Simulation summary

a hybrid's calculation of manganese's light (HSE06 ΔSCF on r2SCAN+U's structure, scaled to measurement) gives SrAgAsO4 in Cmcm an energy of Mn²⁺'s emission of 2.27 eV. As measured, BaCu2SnS4 (P3121) has a band gap of 1.96 eV (powder) and a band gap of 1.96 eV (powder, 295 K, diffuse reflectance). As measured, BaCu2SnS4 (trigonal, P31) has a density of 4.582 g/cm³ (calculated from X-ray cell). HSE gives trigonal BaCu₂SnS₄ (barium copper tin sulfide) in P3₁21 a computed least direct gap of 1.79 eV, a computed band gap with spin-orbit coupling of 1.76 eV, a density of 4.53 g/cm³ and an energy above competing phases of -43 meV/atom. r²SCAN gives the (10-11) surface of HgHf2Zr2N3 in P63/mmc a surface energy of 1.91 J/m². HSE predicts that monoclinic BaCu₂O₄ in C2/m has a computed least direct gap of 3.21 eV. PBE0 predicts that orthorhombic LiTl₁₁Pa₄F₃₂ in Amm2 has a volume of 19.1 Å³ per atom. r²SCAN predicts that a dilute Cu solute in Zr5CN4 in C2/m has a heat of solution of Cu of 1.88 eV, a heat of solution of Cu at saturation of 1.88 eV, a change of volume by one atom of Cu of -0.9 Å³ and an excess of the heat at saturation over that from the element of 0.00 eV. As measured, MoSe2 (P63/mmc) has a smallest direct gap of 1.6 eV (2H). r2SCAN+rVV10 gives 2H-molybdenum(IV) selenide a computed least direct gap of 1.49 eV. r²SCAN gives tetragonal Hf₈CuAu₃ in P4/mmm a density of 14.48 g/cm³, an energy above competing phases of 4 meV/atom, a cohesive energy of 5.80 eV/atom and a states at Fermi level of 0.34 per eV per atom. r²SCAN gives HfGe24Si11O72 in P222 a formation energy of -2.15 eV per atom. r²SCAN gives the (022̄1) facet of millerite (nickel sulphide) in R3m a surface energy of 0.65 J/m². r2SCAN+rVV10 gives rhombohedral V₁₄Mo₁₄PoO₇₆ in R3 a magnetic moment of 0.00 μB per atom. r2SCAN+U+rVV10 gives the (211) surface of LuCu2O4 in I41/a a surface energy of 1.60 J/m².